Benchmark for YbSi3 (I4/mmm)

Lattice constant a
- calculated, DFT (r2SCAN): 7.143 Å
- measured: 7.166 Å (293 K, Guinier powder X-ray diffraction)

Lattice constant c
- calculated, DFT (r2SCAN): 10.67 Å
- measured: 10.658 Å (293 K, diffraction)

Volume
- calculated, DFT (r2SCAN): 17.01 Å³/atom
- measured: 17.10 Å³/atom (293 K, diffraction)